Be<sub>4</sub>CdTe<sub>5</sub> (I-4m2, #119) by r²SCAN -> m<sub>e</sub>* 0.38 mₑ
CaRh<sub>2</sub>Sn<sub>7</sub> (I4/mmm, #139) by r²SCAN -> cell volume per atom 23 Å3/atom
Nb<sub>6</sub>FeAl<sub>2</sub> (P-62m, #189) by LDA (remark: doubtful: it includes the strain energy of another functional's geometry) -> enthalpy of formation -0.1 eV/atom
HgIn<sub>2</sub>PbI<sub>3</sub>Cl (P1, #1), Cm ordered phase, 37% dissimilar pairs by r²SCAN -> cell volume per atom 38 Å3/atom
C<sub>6</sub>Al<sub>2</sub>Cl<sub>10</sub>N<sub>2</sub>S<sub>4</sub> (P-1, #2) by r2SCAN+D3(BJ) -> cell volume per atom 22 Å3/atom [observed: volume 22.63 Å³/atom (293 K, diffraction)]
MoCo3Si4 (R3), -0.5% biaxial strain in the (0001) plane by r²SCAN -> DOS within ~0.2 eV of E<sub>F</sub> 0.686 states/eV per atom, energy relative to the unstrained structure 0.616 meV/atom, direction-averaged in-plane stress σ<sub>ip</sub> (positive for tension) -1.774 GPa
SrGaTaO<sub>5</sub> (C2/c, #15) by r²SCAN -> m<sub>e</sub>* 0.73 mₑ
Cu3BiO6 (Cmmm) by revTPSS -> DOS within ~0.2 eV of E<sub>F</sub> 0.862 states/eV per atom
BaCu2P2 (I4/mmm) by r²SCAN -> enthalpy of formation -0.6 eV/atom
CoNi<sub>2</sub> (P-3m1, #164) by PBEsol+SOC -> DOS within ~0.2 eV of E<sub>F</sub> 1.191 states/eV per atom, largest on-site spin moment 1.664 μB, maximum absolute m<sub>orb</sub> over all atomic sites 0.071 μB
AlPd3 (Pm-3m) by TM -> DOS within ~0.2 eV of E<sub>F</sub> 0.807 states/eV per atom, mean magnitude of the group velocity on the Fermi surface 3.474 10⁵ m/s
kotulskite (PdTe) (P63/mmc) by MACE-MPA-0 (machine-learned potential) -> enthalpy of formation -0.4 eV/atom [observed: formation enthalpy -39 kJ/mol, or -0.2 eV/atom (298 K)]
RuNi<sub>5</sub>Cu<sub>2</sub> (P-6m2, #187) by PET-OMat-S (machine-learned potential) -> Hill-averaged shear modulus G<sub>H</sub> 71.31 GPa, modulus of elasticity (Hill average) 190.6 GPa, elastic tensor component C<sub>11</sub> 309.2 GPa, elastic tensor component C<sub>12</sub> 162.7 GPa, elastic tensor component C<sub>13</sub> 120.6 GPa, elastic tensor component C<sub>33</sub> 322.9 GPa
Ta<sub>2</sub>Ag (Fmmm, #69) by r²SCAN -> transverse elastic wave velocity in the polycrystal 1.974 km/s, Debye temperature from elastic constants 253.4 K
MoCo<sub>7</sub> (P-6m2, #187) by EAM (force field) -> cell volume per atom 12 Å3/atom
CS2 (P63/mmc) by TM -> DOS within ~0.2 eV of E<sub>F</sub> 0.559 states/eV per atom